DFT results

compound & symmetry & system & theory & remark & net magnetic moment [μB/atom] & experimental value \\
\hline
MgCu2-type Co$_2$La & - & - & HSE06 & - & 0.65 & - \\
vanadium lead chloride (VPb$_2$Cl$_6$) & No. 12 & - & HSE12s & - & 0.33 & - \\
A15 Fe & - & +1.2% biaxial strain in the (001) plane & optB86b-vdW & - & 2.35 & unstrained Fe (phase not stated): saturation moment per atom = 2.2 μB (300 K, bulk value) \\
indium vanadium oxide (InVO$_2$) & No. 166 & +1.5% shear strain between [0001] and [1-100] & HSE06 & - & 0.50 & - \\
zirconium cobalt phosphide (ZrCo$_2$P$_2$) & No. 139 & - & SOGGA & - & 0.19 & - \\
manganese copper silicide (Mn$_2$CuSi) & No. 123 & - & PBEsol+SOC & - & 1.20 & - \\
titanium oxide (TiO$_3$) & No. 182 & on the lattice of IrO3 & MN15-L & - & 0.50 & - \\
intermetallic SrGdZn$_2$Ga$_2$ & No. 164 & - & PBEsol & - & 1.17 & - \\
intermetallic MoAu$_5$ & No. 65 & - & PBEsol & not the ground state & 0.29 & - \\
intermetallic InMnSn & No. 129 & - & r2SCAN & - & 1.25 & - \\
hafnium chromium nitride (Hf$_2$CrN) & No. 166 & - & r2SCAN-L & - & 0.81 & - \\
WMnO4 & Cmmm & - & MGGAC & - & 0.00 & - \\
CuO$_3$Si & No. 51 & +0.5% biaxial strain in the (001) plane & LDA & not the ground state & 0.20 & - \\
FeRhCoSi & F-43m & - & HSE12s & - & 1.50 & - \\
ZnCo3Ge2 & P6/mmm & - & PBEsol & - & 0.17 & - \\
cubic BaFeO$_3$ & - & - & r2SCAN & - & 0.80 & saturation moment per atom = 0.7 μB (cubic perovskite, powder, in a saturating field, magnetisation) \\
gadolinium cobalt germanide (GdCo$_2$Ge$_2$) & No. 139 & - & HSE06 & not the ground state; doubtful: the cell isn't fully relaxed & 2.04 & - \\
PdFeOTe & P4/nmm & - & PBEsol & - & 0.77 & - \\
iron chloride (FeCl$_4$) & No. 65 & - & PBEsol+SOC & - & 0.00 & - \\
Ni3In & P63/mmc & +1.5% biaxial strain in the (11-20) plane & PBEsol+SOC & - & 0.13 & - \\
NiFe5 & P2/m & - & PBEsol+SOC & - & 2.21 & - \\
full-Heusler Co$_2$GeMn & - & +0.8% uniaxial strain along [111] & HSE06 & - & 1.40 & unstrained Co2GeMn (Fm-3m): saturation moment per atom = 1.278 μB (saturation magnetisation) \\
GaNi$_6$Si & No. 123 & - & r2SCAN & - & 0.16 & - \\
trigonal Ag$_3$Bi$_2$Ce & P$\bar{3}$m1 & - & HISS & - & 0.17 & - \\